We ran DFT-r2SCAN on Fe4CoGa5 (P4/mmm, no. 123) (remark: doubtful: it includes the strain energy of another functional's geometry) and found that its ΔEf is 0.06 eV atom⁻¹.

When ordered Sn0.5Ge0.5Pb2 (P-3m1, no. 164) is calculated with DFT-PBEsol, the DOS within ~0.4 eV of EF is 0.283 states/eV per atom.

When HfGe2Si3N8 (Cc, no. 9) is calculated with LAK, the calculated bandgap is 3.85 eV.

We ran DFT-r2SCAN on mercuric sulfide (R3m, no. 160) and found that its cell volume per atom is 26.2 Å³/atom. Experimentally, HgS (F-43m) has a volume of 25.05 Å³/atom (diffraction).

We ran DFT-PBEsol on Eu2H3I (P-3m1) and found that its cell volume per atom is 17.1 Å³/atom.

When Ba2MnO3 (P-3m1, no. 164) (at a pressure of 8 GPa) is calculated with DFT-HSE06, the highest spin magnetic moment among all atomic sites is 4.571 μB.

We ran DFT-r2SCAN on La4As2SbBi (P2/m, no. 10) and found that its cell parameter a is 7.816 Å, its unit-cell parameter b is 4.513 Å, its c is 7.872 Å, its crystallographic density Dx is 6.566 g/cm³, its average nearest-neighbor distance is 3.161 Å and its lattice angle β of the conventional cell is 109.3 degrees.

We ran PET-OMAD-S (machine-learned potential) on MgCdCu3Sn (P6_3mc, no. 186) (remark: without LO-TO splitting) and found that its highest-frequency Γ mode without LO–TO splitting is 265 cm-1.

When La2Zr2O7 (C2/m) (-3% biaxial strain in the (001) plane) is calculated with SevenNet-l3i5 (machine-learned potential), the cell volume per atom is 18.3 Å³/atom. Experimentally, unstrained La2Zr2O7 (Fd-3m) has a volume of 14.35 Å³/atom (diffraction).

When Gd3Pb7 (Cmmm, no. 65) is calculated with DFT-HSE06, the DOS within ~0.2 eV of EF is 0.382 states/eV per atom, the spin polarization near the Fermi level is -0.43 % and the highest spin magnetic moment among all atomic sites is 7.185 μB.

When Bi2SbGaS6 (R3m) is calculated with DFT (LDA), the cell volume per atom is 22.3 Å³/atom.

When Ta6PtAl (Pm-3, no. 200) is calculated with MACE-MPA-0 (machine-learned potential), the cell volume per atom is 17.1 Å³/atom.

We ran GLLB-SC on HP1-silicon(IV) sulfide (uniaxial strain ∥ [001]: -1.2%) and found that its average electron effective mass is 0.69 m0.

We ran MS1 on Ti2MoPt (P4/mmm, no. 123) and found that its DOS within ~0.2 eV of EF is 0.730 states/eV per atom.

When NbSn3S7Se (R3m, no. 160) is calculated with DFT-PBEsol, the cell volume per atom is 23.2 Å³/atom.

We ran DFT-r2SCAN on Mo3Ru3Ga2 (R3m, no. 160) (biaxially strained by +3% in the (0001) plane) and found that its strain perpendicular to the (0001) plane is -2.420 %.

When Ir3Co4Rh (P4mm) is calculated with DFT-r2SCAN, the cell parameter a is 2.712 Å, the c is 13.75 Å, the crystallographic density Dx is 15.03 g/cm³, the average nearest-neighbor distance is 2.539 Å, the shortest Ir–X distance (X in the first shell) is 2.594 Å and the d_max from Ir to its first coordination shell is 2.712 Å.

We ran DFT-PBEsol on FeRhNi6 (Fmmm) and found that its cell volume per atom is 11.0 Å³/atom.

We ran r2SCAN+D3(BJ) on C4H6N4O4 (R-3, no. 148) (at a pressure of 6 GPa) and found that its cell parameter a is 22.41 Å, its c is 5.636 Å, its crystallographic density Dx is 2.124 g/cm³, its average nearest-neighbor distance is 1.121 Å, its shortest O–X distance (X in the first shell) is 1.033 Å and its d_max from O to its first coordination shell is 1.257 Å. When C4H6N4O4 (R-3) at ambient pressure is measured, a = 23.093, c = 6.603 Å (293 K, diffraction).

We ran GW (G0W0 from HSE06) on Mg5BeNiSe8 (Immm) and found that its calculated lowest direct bandgap is 1.797 eV.

When ReNiSn (P-43m, no. 215) (at a pressure of 15 GPa) is calculated with MS0, the DOS within ~0.4 eV of EF is 0.812 states/eV per atom, the spin polarization near the Fermi level is 4.22 % and the highest spin magnetic moment among all atomic sites is 0.316 μB.

When Cd2BO3F (R-3c) is calculated with PET-OMat-S (machine-learned potential), the elastic modulus C44 is 2.72 GPa and the polycrystalline Poisson's ratio ν (Hill average) is 0.428.

We ran r2SCAN+D3(BJ) on C4Cl3CoO4Pb (R3) and found that its lowest ω_opt(Γ) (< 0 if imaginary) is 45.98 cm-1.

We ran PET-OMAD-S (machine-learned potential) on MgAu2SnS4 (I-42m) and found that its ΔEf is -0.40 eV atom⁻¹.

We ran DFT-PBEsol on PbGeAl2F10 (C2, no. 5) (in the unit cell of PbGeGa2F10) and found that its calculated lowest direct bandgap is 4.964 eV.

We ran DFT (LDA) on wolframite nickel(II) tungstate (moments aligned in the same direction) (remark: doubtful: the gap is so narrow that the bands may be crossed or inverted) and found that its calculated bandgap is 0.07 eV. When NiWO4 (monoclinic wolframite, P2/c) is measured, the band gap is 3.0 eV (powder, 300 K, optical absorption).

When PtAu5 (P-62m) (-1% uniaxial strain along [1-100]) is calculated with PET-MAD-S 1.6 (machine-learned potential), the cell volume per atom is 17.4 Å³/atom.

We ran DFT-r2SCAN on Ta2Cr3C2N3 (P3m1, no. 156) (biaxially strained by -0.75% in the (0001) plane) and found that its cell parameter a is 2.803 Å, its c is 13.62 Å, its crystallographic density Dx is 10.46 g/cm³, its average nearest-neighbor distance is 2.074 Å, its shortest Ta–X distance (X in the first shell) is 2.203 Å and its d_max from Ta to its first coordination shell is 2.241 Å.

We ran DFT-r2SCAN on Cd4SnO5 (I4/mmm, no. 139) and found that its DOS within ~0.2 eV of EF is 0.070 states/eV per atom.

We ran SCAN+rVV10 on Sn5S6 (R-3m, no. 166) (remark: doubtful: it includes the strain energy of another functional's geometry) and found that its ΔEf is -0.41 eV atom⁻¹.

We ran DFT-r2SCAN on ZnMn2TiO6 (R3) (-1.5% biaxial strain in the (0001) plane) (remark: doubtful) and found that its hole effective mass (harmonic mean over directions) is 2.340 m0.

We ran SevenNet-0 (machine-learned potential) on LaAu3O4 (Pm-3n, no. 223) and found that its lowest ω_opt(Γ) (< 0 if imaginary) is -167.7 cm-1.